Compound, Symmetry, Theory, Atomic volume [Å^3/atom], experimental value
Y3NCl6, P-1, r2SCAN+rVV10, 24.2, -
FeBaO4, I4_1/a, r2SCAN, 15.4, FeBaO4 (Pnma): volume 15.08 Å³/atom (diffraction)
FeNa4O4, P-1, PBE, 13.7, volume 13.48 Å³/atom (diffraction)
CoPaSbAs, P4/nmm, PBE, 19.9, -